[BLYP] tetragonal Ba₂HfO₄ [I4/mmm]: calculated minimum direct energy gap = 3.707 eV
[HSE06+D3] SeOH2 [Pca21], at 6 GPa: calculated minimum direct energy gap = 3.045 eV
[HSE06@PBE] monoclinic ordered Mg₀.₃₇₅Cd₀.₂₅Zn₀.₃₇₅O [Cm], under 12 GPa: calculated minimum direct energy gap = 2.101 eV
[HSE06] β-tellurium trioxide, +4.5% [1-100]/[11-20] shear strain: calculated minimum direct energy gap = 2.973 eV, E_strained − E_unstrained = 9.623 meV per atom, stress in shear = 5.934 GPa
[PBEsol] TlCaSbCl6 [P312]: calculated minimum direct energy gap = 3.134 eV
[HSE06+D3] monoclinic C₄H₁₂Cl₂PtS₂ [P2₁/c], under 0.5 GPa: calculated minimum direct energy gap = 4.086 eV
[HSE06] rhombohedral ordered In₀.₆Al₀.₄Sb [R3m]: calculated minimum direct energy gap = 0.875 eV, median of the optical transition energies = 3.730 eV
[evGW0@r2SCAN] hexagonal SrGa₂As₂ [P6₃/mmc]: calculated minimum direct energy gap = 0.496 eV
[LAK] orthorhombic cesium lead iodide (CsPbI₃) [Cmcm]: calculated minimum direct energy gap = 2.898 eV
[GW (G0W0@r2SCAN)] orthorhombic Li₂Ba₂BiSb [Imma], (001) plane strained biaxially by +2%, remaining dimensions unchanged: calculated minimum direct energy gap = 0.986 eV
[r2SCAN50] C40 chromium disilicide, +2% axial strain in the [11-20] direction: calculated minimum direct energy gap = 4.376 eV [lab value: unstrained CrSi2 (P6222): smallest direct gap = 0.67 eV (optical absorption)]
[evGW0@r2SCAN] trigonal ordered AlTe₀.₅Se₀.₅ [P3m1]: calculated minimum direct energy gap = 2.675 eV
[TASK] triclinic ordered Mg₀.₈Zn₀.₂S₀.₂Se₀.₈ [P1], -3% strain along [001], no Poisson relaxation: calculated minimum direct energy gap = 4.648 eV
[HSE06] rhombohedral Cd₅Mg₂Te₇ [R3m], -1.6% axial strain in the [0001] direction: calculated minimum direct energy gap = 1.847 eV
[DD-r2SCANH] triclinic C₆H₃F₅O₃Se [P-1], under 1.5 GPa: calculated minimum direct energy gap = 6.441 eV
[r2SCAN] CsRbCu2H4 [F-43m]: calculated minimum direct energy gap = 2.258 eV
[r2SCAN] BaCuSeF [P4/nmm]: calculated minimum direct energy gap = 1.734 eV [lab value: band gap = 3.0 eV (optical measurement)]
[HSE06] tetragonal ordered NaIn₀.₅Al₀.₅Se₂ [I-4]: calculated minimum direct energy gap = 3.002 eV
[TASK] hexagonal OsO₂F₄ [P6₁]: calculated minimum direct energy gap = 2.534 eV
[DD-RSH-CAM] alpha-cristobalite silica: calculated minimum direct energy gap = 10.73 eV [lab value: SiO2 (P42/mnm): optical gap = 8.75 eV (single crystal, 290 K, optical absorption threshold)]
[HSE06] β-SnSe [Cmcm], +1.5% biaxial strain in the (001) plane: calculated minimum direct energy gap = 0.738 eV, mh* (harmonic average over directions) = 0.110 m_e [lab value: unstrained SnSe (orthorhombic layered Pmcn, Pnma): smallest direct gap = 1.05 eV (300 K, polarised white-light reflection/transmission); unstrained SnSe (orthorhombic, distorted NaCl, Pnma): hole mass = 0.15 m_e]
[HSE12] tetragonal Na₂MnSiSe₄ [P-4]: calculated minimum direct energy gap = 3.309 eV, maximum atom-resolved spin moment = 4.464 μB
[HSE06] monoclinic ordered In₀.₈Al₀.₂As [Cm], +0.75% (100) biaxial strain: calculated minimum direct energy gap = 0.747 eV, E_strained − E_unstrained = 1.112 meV per atom, average in-plane stress (σxx + σyy)/2 (tensile > 0) = 0.884 GPa
[HSE06+D3] rhombohedral carbonyl sulfide (COS) [R3m], +1% (10-10) biaxial strain: calculated minimum direct energy gap = 6.397 eV
[AM05] monoclinic Ca₈Te₃SeCl₈ [C2/m]: calculated minimum direct energy gap = 1.756 eV
[r2SCAN] CdSnCl6 [R-3], on the lattice of CdRhCl6: calculated minimum direct energy gap = 2.750 eV
[HSEsol+SOC] orthorhombic Cs₂ZnSi [Cmcm], (001) plane strained biaxially by -3%, remaining dimensions unchanged: calculated minimum direct energy gap = 0.937 eV, mh* (harmonic average over directions) = 0.543 m_e
[HSE06+D3(BJ)] triclinic C₅H₄N₂O₃S₂ [P-1], under 1 GPa: calculated minimum direct energy gap = 3.224 eV
[r2SCAN] Mg2AuInS4 [I-42m]: calculated minimum direct energy gap = 1.572 eV
[CAM-B3LYP] LiNbO3-type ZnTiO3 [R3c]: calculated minimum direct energy gap = 7.800 eV [lab value: ZnTiO3 (R-3): band gap = 3.1 eV]
[sX-LDA] tetragonal cadmium diarsenide (CdAs₂) [I4₁22], +2% (110) biaxial strain: calculated minimum direct energy gap = 1.065 eV, median of the optical transition energies = 3.199 eV
[HSE06@PBE] monoclinic ordered In₀.₈₇₅Al₀.₁₂₅N [Cm], under 8 GPa: calculated minimum direct energy gap = 1.091 eV